Computed values

GFN1-xTB (tight binding) gives 2H-MoSSe [P63mc] (+1% biaxial strain in the (0001) plane) (remark: doubtful: it relaxed to a cell whose proportions differ from the given one's by over 8%) a volume of 19.2 Å³ per atom.

LDA gives cubic TaO [#221] a volume of 12.0 Å³ per atom. Experiment gives TaO (Fm-3m) a volume of 10.50 Å³/atom (diffraction).